compound & space group & system & experimental value & theory & cell volume per atom [Å3/atom] \\
\hline
NaPF6 & Fm-3m & +1.5% biaxial strain in the (001) plane & unstrained NaPF6 (Fm-3m): volume 13.79 Å³/atom (diffraction) & CHGNet 0.3.0 (machine-learned potential) & 16 \\